GaAlMo₄W₂ (Pmmm); PET-OMAD-S (machine-learned potential); volume per atom: 15.0 Å^3/atom
gadolinium vanadate (I4₁/a); GGA-PBEsol; volume per atom: 12.0 Å^3/atom; vs experimental value: GdVO4 (I41/amd): volume = 13.63 Å³/atom (diffraction)
Ni₇Pt₂Co₂ (C2/m); r²SCAN; volume per atom: 11.5 Å^3/atom
AlScMg₃SiO₈ (Cm); GGA-PBEsol; volume per atom: 10.4 Å^3/atom
Ga₂Ru₄ScHf₅ (I4/mmm); PET-OMAD-S (machine-learned potential); volume per atom: 16.9 Å^3/atom
Ni₂Co₂CeLa₃N₂ (Fmmm); GGA-PBEsol; volume per atom: 18.0 Å^3/atom
Cd₅STe₄ (Imm2); HSE; volume per atom: 33.1 Å^3/atom
ZrHf₄SSe₉ (Cm); PET-MAD-S 1.6+D3(BJ) (machine-learned potential); volume per atom: 24.9 Å^3/atom
GaHg₂AgSe₄ (Ama2); GGA-PBEsol; volume per atom: 26.6 Å^3/atom
scandium tantalate (I4₁/a); SevenNet-0 (machine-learned potential); volume per atom: 11.3 Å^3/atom
HgMg₃TeSe₃ (R3m); GGA-PBEsol; volume per atom: 28.4 Å^3/atom
W₈Nb (I4/mmm); GGA-PBEsol; volume per atom: 15.9 Å^3/atom